Computed values

When unstrained BiNbO4 (P-1) is measured, the volume is 13.55 Å³/atom (diffraction). With PBEsol, we obtain for the bismuth niobium oxide BiNbO₄ in P1̄ (-1% biaxial strain in the (010) plane) an average volume per atom of 13.3 Å^3/atom. Calculations on CBr₂Te₄ in Pna2₁ with LDA yield an electron effective mass of 0.41 m_0. With PET-MAD-S 1.6 (machine-learned potential), we obtain for AgGe2P3 in Cc a bulk modulus K of 71 GPa. With DD-r²SCANH, we obtain for GaSF in P3m1 (at 0.5 GPa) a calculated band-gap energy of 5.70 eV. With PBEsol+DMFT, we obtain for the Ta-Co-Al compound Ta₂Co₂Al in P4/mbm (-1.5% biaxial strain in the (001) plane) a maximum long-time d-shell magnetic moment in the paramagnetic phase of 0.117 μB, a largest instantaneous d-electron local moment of 1.419 μB and a mass enhancement m*/m of 1.194. Calculations on ordered Ta₀.₅Nb₀.₅W in Fm3̄m with PET-MAD-S 1.6 (machine-learned potential) yield a Hill-averaged shear modulus GH of 58.48 GPa, a polycrystalline Young's modulus (Hill) of 157.4 GPa, an elastic tensor component C11 of 237.8 GPa, an elastic tensor component C12 of 137.0 GPa, an elastic tensor component C44 of 64.59 GPa and a Voigt-Reuss-Hill Poisson ratio ν_VRH of 0.346. With rigid-ion Morse (force field), we obtain for the titanium tin oxide TiSn₃O₈ in Immm (+1% biaxial strain in the (001) plane) an average volume per atom of 11.8 Å^3/atom. Calculations on RbMg4PAs2 in P4/mmm (on the lattice of CsMg4PAs2) with MACE-MPA-0 (machine-learned potential) yield a bulk modulus K of 15 GPa. Calculations on Mg2In6N in Fm-3m with PET-MAD-S 1.6 (machine-learned potential) yield a formation energy per atom of 0.16 eV/atom. Calculations on Cu3Al5 in C2/m with optB88-vdW yield a density of states N(E) averaged over approximately EF ± 0.2 eV of 0.318 states/eV per atom. When Nb (Im-3m) is measured, the band gap is 0 eV (a metal, no gap). With LDA, we obtain for Nb in Im-3m a calculated band-gap energy of 0.00 eV. Calculations on C₄Cl₄S₃ in P1̄ (at 1.5 GPa) with TASK yield a calculated lowest direct band-gap energy E_dir of 2.233 eV. Calculations on C₈H₁₄O₄ in P1 (+0.5% biaxial strain in the (010) plane) with HSE06+D3(BJ) yield a calculated lowest direct band-gap energy E_dir of 6.901 eV and a directionally averaged hole effective mass (harmonic mean) of 3.001 m_0. With LDA, we obtain for H₂Zn₂O₃ in P3̄m1 a formation energy per atom of -1.54 eV/atom. Calculations on hR24-WB₃ with PET-OMat-S (machine-learned potential) yield a formation energy per atom of -0.26 eV/atom. Calculations on the Hf-Au compound HfAu₄ in I4/mmm (on the lattice of NbAu4) with AM05 yield a density of states N(E) averaged over approximately EF ± 0.2 eV of 0.525 states/eV per atom.